First-principles data

hexagonal NbB₂ (pressure: 2 GPa) was studied in PBE, where its electronic density of states near the Fermi level (within about 0.2 eV) equals 0.349 states/eV per atom and its average v_F equals 8.095 10⁵ m/s.

delta-TiH₂ (#225) (pressure: 4.5 GPa) was studied in r2SCAN, where its electronic density of states near the Fermi level (within about 0.2 eV) equals 0.539 states/eV per atom and its average v_F equals 2.006 10⁵ m/s.

Within r2SCAN, Rb (Im-3m) is found to have an electronic density of states near the Fermi level (within about 0.2 eV) of 0.819 states/eV per atom, an average v_F of 8.249 10⁵ m/s, a direction-averaged Drude plasma frequency of 3.814 eV and a ⟨ρλ⟩ (orientational average) of 26.56 10⁻¹⁶ Ω m². Measurements on it find a plasma energy of 3.65 eV (from optical plasma edge, core polarisation neglected).

rock-salt HfN (Fm-3m) (+2% uniaxial strain along [001]) was studied in PBEsol, where its electronic density of states near the Fermi level (within about 0.2 eV) equals 0.307 states/eV per atom, its average v_F equals 10.72 10⁵ m/s, its direction-averaged Drude plasma frequency equals 9.218 eV, its intraband plasma energy for polarisation parallel to the basal plane equals 9.305 eV, its intraband plasma frequency ω_p (E ∥ c) equals 9.042 eV and its ⟨ρλ⟩ (orientational average) equals 6.555 10⁻¹⁶ Ω m². In experiments on HfN (Fm-3m), the plasma energy is 8.01 eV (film, 295 K, Drude-Lorentz fit to published optical spectra), the plasma energy is 7.3 eV (film, 295 K, Drude-Lorentz fit to published optical spectra) and the plasma energy is 8.09 eV (film, 295 K, Drude-Lorentz fit to published optical spectra).

Within PBEsol, V₂ZrHfN₄ (#65) (remark: not the ground state) is found to have an electronic density of states near the Fermi level (within about 0.2 eV) of 0.727 states/eV per atom, a near-E_F spin polarization of 36.00 % and a maximum spin magnetic moment on a single atom of 0.709 μ_B.

Within revPBE, TiIr3 (I4/mmm) is found to have an electronic density of states near the Fermi level (within about 0.2 eV) of 0.737 states/eV per atom and an average v_F of 3.843 10⁵ m/s.

3R-CaSi₂ (#166) (pressure: 4 GPa) was studied in PBE, where its electronic density of states near the Fermi level (within about 0.2 eV) equals 0.234 states/eV per atom and its average v_F equals 4.024 10⁵ m/s.

fluorite-type CoSi2 (Fm-3m) was studied in PBE+rVV10L, where its electronic density of states near the Fermi level (within about 0.2 eV) equals 0.348 states/eV per atom and its average v_F equals 7.418 10⁵ m/s.

TiNbC2 (P4/mmm) was studied in WC, where its electronic density of states near the Fermi level (within about 0.2 eV) equals 0.317 states/eV per atom and its average v_F equals 6.428 10⁵ m/s.

Within PBEsol, TiSnHfN₃ (#107) is found to have an electronic density of states near the Fermi level (within about 0.2 eV) of 0.361 states/eV per atom, a direction-averaged Drude plasma frequency of 6.125 eV, an intraband plasma energy for polarisation parallel to the basal plane of 7.332 eV, an intraband plasma frequency ω_p (E ∥ c) of 2.239 eV, a ⟨ρλ⟩ (orientational average) of 9.470 10⁻¹⁶ Ω m² and a (ρλ)_ab of 6.619 10⁻¹⁶ Ω m².

L12 MgAg3 (Pm-3m) (-1.6% biaxial strain in the (001) plane) was studied in PBEsol, where its electronic density of states near the Fermi level (within about 0.2 eV) equals 0.276 states/eV per atom, its average v_F equals 12.03 10⁵ m/s, its direction-averaged Drude plasma frequency equals 8.720 eV, its intraband plasma energy for polarisation parallel to the basal plane equals 8.622 eV, its intraband plasma frequency ω_p (E ∥ c) equals 8.913 eV and its ⟨ρλ⟩ (orientational average) equals 8.451 10⁻¹⁶ Ω m².

TiTaSi2 (P4/mmm) was studied in PBEsol, where its electronic density of states near the Fermi level (within about 0.2 eV) equals 0.638 states/eV per atom, its direction-averaged Drude plasma frequency equals 6.220 eV, its intraband plasma energy for polarisation parallel to the basal plane equals 6.342 eV, its intraband plasma frequency ω_p (E ∥ c) equals 5.969 eV, its ⟨ρλ⟩ (orientational average) equals 8.189 10⁻¹⁶ Ω m² and its (ρλ)_ab equals 8.078 10⁻¹⁶ Ω m².

Within LDA, CoCu2Al (P4/mmm) (remark: doubtful) is found to have an electronic density of states near the Fermi level (within about 0.2 eV) of 0.450 states/eV per atom.

HfTi₂ZrN₄ (#99) was studied in revPBE, where its electronic density of states near the Fermi level (within about 0.2 eV) equals 0.407 states/eV per atom.

Within LDA, Zn₅Sr (#191) (keeping the LaZn₅ lattice) is found to have an electronic density of states near the Fermi level (within about 0.2 eV) of 0.375 states/eV per atom.

CaCuO2 (P4/mmm) (+2% biaxial strain in the (100) plane, other dimensions held) was studied in PBEsol, where its electronic density of states near the Fermi level (within about 0.2 eV) equals 0.180 states/eV per atom, its average v_F equals 6.601 10⁵ m/s, its direction-averaged Drude plasma frequency equals 4.259 eV, its ⟨ρλ⟩ (orientational average) equals 18.81 10⁻¹⁶ Ω m², its strain energy per atom equals 7.878 meV atom⁻¹ and its average in-plane stress (σ_xx + σ_yy)/2 (tensile > 0) equals 5.172 GPa.